Computed values

* PbSrF₆ [R3̄]: DSH computed minimum direct band gap 7.842 eV
* CrKF₂Cl₂ [P4/mmm]: PBEsol+DMFT (remark: not the ground state) largest persistent d-electron local moment in the paramagnet 2.973 μB, largest instantaneous d-shell moment m_inst 3.081 μB
* Bi₂CuKRb₂Cs₂ [R3̄m]: MACE-MPA-0 (machine-learned potential) lowest zone-center optical phonon frequency (negative if imaginary) 23.37 1/cm
* Zn₂PdK₂Cl₈ [C2/m]: r2SCAN (remark: doubtful: it relaxed to a cell whose proportions differ from the given one's by over 8%; without LO-TO splitting) top zone-centre optical mode 388 1/cm
* FeTeSe [P2/m]: SCAN+rVV10 mean atomic volume 19 Å³ per atom
* Hf5Ir4Pd [P4/mmm]: PBEsol density of electronic states g(E) within roughly 0.2 eV on either side of the Fermi level 0.755 states/eV per atom
* KMg2Zn2Bi3 [R-3m]: PBEsol computed E_gap 0.0 eV
* IrRhZnAl [F-43m]: PET-OMAD-S (machine-learned potential) mean atomic volume 13 Å³ per atom
* Pd8Li [I4/mmm]: r2SCAN computed E_gap 0.0 eV
* Pb₄Mn [Fmmm]: PBEsol (remark: not the ground state) ΔE_f 0.3 eV atom⁻¹
* PbSiGe2 [Pmm2], +1.5% biaxial strain in the (001) plane, other dimensions held: r2SCAN computed E_gap 0.0 eV
* SrPtBr6 [R-3]: AM05 direction-averaged hole mass m_h (harmonic mean) 1.808 m_0, G_H 8.53 GPa, Young's modulus (Voigt–Reuss–Hill average) 23.27 GPa, stiffness matrix element C11 41.57 GPa, stiffness matrix element C12 20.38 GPa
* Nb₂Hf₂Ge₃ [R3̄m]: r2SCAN volumetric mass density 9.258 g cm⁻³, average nearest-neighbor distance ⟨d_NN⟩ 2.630 Å, unit-cell parameter a 4.008 Å, unit-cell edge length c 29.42 Å, average Hf-site bond length (6 nearest neighbors) 2.740 Å
* InHgTeI [P3m1], biaxially strained by +1.6% in the (0001) plane: r²SCAN+D3(BJ) electron band mass 0.14 m_0
* Cu3AgAl4O8 [R-3m]: HSE06 mean atomic volume 10 Å³ per atom
* Al₆NiIrCo₄ [P4mm]: r2SCAN (remark: doubtful) volumetric mass density 7.586 g cm⁻³, average nearest-neighbor distance ⟨d_NN⟩ 2.472 Å, unit-cell parameter a 2.883 Å, unit-cell edge length c 17.08 Å, mean distance between the Co site and its first-shell neighbors 2.574 Å
* In5BP4Sb2 [Pm]: PET-OMAD-S (machine-learned potential) lowest zone-center optical phonon frequency (negative if imaginary) 37.60 1/cm
* MgCo₂RhSc₄ [R3̄m], with the lattice vectors of Sc₄RhCo₂Zn: HSE06 density of electronic states g(E) within roughly 0.2 eV on either side of the Fermi level 0.282 states/eV per atom
* CaAl2S4 [I422], -0.8% uniaxial strain along [100]: HSE06 computed minimum direct band gap 4.763 eV [lab value: unstrained CaAl2S4 (Fddd): band gap 4.83 eV (single crystal, 13 K, optical absorption)]
* fluorite-type SiO2 [Fm-3m]: AFQMC cohesive energy E_c 5.170 eV atom⁻¹ [lab value: SiO2 (amorphous): cohesive energy 1851.5 kJ/mol (298 K, enthalpy of atomisation from thermochemical data)]
* NaHoO2 [R-3m]: BEEF-vdW highest spin magnetic moment among all atomic sites 3.817 μB
* CuNbTe₂ [P2₁/m]: HSE06 computed E_gap 0.0 eV
* Te₂Se [P6₃mc], +3% uniaxial deformation along [0001]: r²SCAN+D3(BJ) mean atomic volume 31 Å³ per atom
* RhSc [P4/mmm]: HSE06 bulk modulus B_0 153 GPa